When YSc2Ga2N5 (R-3m) is calculated with GGA-PBE, the density ρ is 5.634 g/cm³, the mean nearest-neighbour (NN) spacing is 2.235 Å, the lattice parameter along the a axis is 3.221 Å, the unit-cell parameter c is 38.23 Å and the ⟨d⟩ from the Ga site to its 6 NNs is 2.207 Å.
When cubic BaTiO3 (-2.4% axial strain along [110] at fixed cross-section) is calculated with GGA-PBE (remark: without LO-TO splitting), the highest phonon wavenumber at q = 0 (without LO–TO splitting) is 480 cm⁻¹. When unstrained BaTiO3 (P4mm) is measured, the highest zone-centre phonon is 515 cm⁻¹ (single crystal, Raman).
We ran GGA-PBEsol on Ta3Nb3Si4 (#38) (-1.6% isotropic strain within the (001) plane) and found that its N(E) within ~0.2 eV of EF is 0.631 states/eV per atom.
When CuGaSTe (#160) (-2% strain applied along the [0001] axis) is calculated with PET-MAD-S 1.6 (machine-learned potential) (remark: without LO-TO splitting), the highest phonon wavenumber at q = 0 (without LO–TO splitting) is 390 cm⁻¹.
We ran r²SCAN+SOC on ThCu2Sn2 (P4/nmm) and found that its N(E) within ~0.2 eV of EF is 0.250 states/eV per atom.
When Sc2InAlN4 (C2/m) (+1.6% uniaxial strain along [100]) is calculated with GGA-PBE, the calculated minimum direct energy gap is 1.744 eV.
When GeSi2N4 (#160) (-1.5% strain applied along the [0001] axis) is calculated with HSE03, the calculated minimum direct energy gap is 3.649 eV.
We ran r²SCAN on fluorite-type SrF2 (+1% (110) biaxial strain, out-of-plane dimension fixed) (remark: without LO-TO splitting) and found that its highest phonon wavenumber at q = 0 (without LO–TO splitting) is 285 cm⁻¹. In experiments on unstrained SrF2 (fluorite, Fm-3m), the highest zone-centre phonon is 383 cm⁻¹ (300 K).